DFT results

Q: What does WC give for MgPbS2 [P-4m2]?
A: The volume is 28.9 Å³ per atom.

Q: What does GGA-PBEsol give for ScVGaAs [Pmn2$_1$] (at 12 GPa)?
A: The volume is 14.9 Å³ per atom.

Q: What does MACE-MPA-0 (machine-learned potential) give for Ba$_2$TiPbO$_6$ [P4/mmm] (at 2.5 GPa)?
A: The volume is 14.5 Å³ per atom.

Q: What does GGA-PBEsol give for Ni2GeO4 [Fd-3m] (+1.5% biaxial strain in the (001) plane)?
A: The volume is 10.0 Å³ per atom.

Task: estimate the GGA-PBEsol result for AgGaOS [R3m].
Answer: volume 14.1 Å³ per atom

Task: estimate the GGA-PBEsol result for rock-salt lead selenide [Fm-3m] (+1% biaxial strain in the (001) plane).
Answer: volume 29.5 Å³ per atom
Measurements on unstrained PbSe (Fm-3m) find a volume of 28.45 Å³/atom (120 K, diffraction).

Task: estimate the GFN1-xTB (tight binding) result for ordered MoS$_{1.25}$Se$_{0.75}$ [Cm] (-1.2% biaxial strain in the (100) plane) (remark: doubtful: it relaxed to a cell whose proportions differ from the given one's by over 8%).
Answer: volume 18.3 Å³ per atom

Task: estimate the DFT-LDA result for Mo$_2$PtNi [Pmmm].
Answer: volume 13.7 Å³ per atom

Q: What does MACE-MPA-0 (machine-learned potential) give for YSi$_2$TaO$_8$ [I-4m2]?
A: The volume is 11.4 Å³ per atom.

Task: estimate the Stillinger-Weber (force field) result for ordered ZnS$_{0.5}$Se$_{0.5}$ [P3m1] (-3% biaxial strain in the (0001) plane).
Answer: volume 20.7 Å³ per atom

Q: What does SevenNet-0 (machine-learned potential) give for ordered Ru$_2$Si$_{0.25}$Ge$_{0.75}$ [P-6m2]?
A: The volume is 14.1 Å³ per atom.

Q: What does GFN1-xTB (tight binding) give for WSSe [R3m]?
A: The volume is 17.5 Å³ per atom.